Computed values

Pb [Fm-3m]; DFT (PBEsol); Poisson's ratio (Hill average): 0.381; longitudinal speed of sound in a polycrystal: 2.346 km/s; transverse speed of sound in a polycrystal: 1.030 km/s; elastic Debye temperature: 111.3 K; vs experiment: Poisson's ratio 0.43 (298 K), longitudinal speed of sound 2.16 km/s (polycrystal, 295 K), transverse speed of sound 700 m/s (293 K), Debye temperature 88 K (fcc)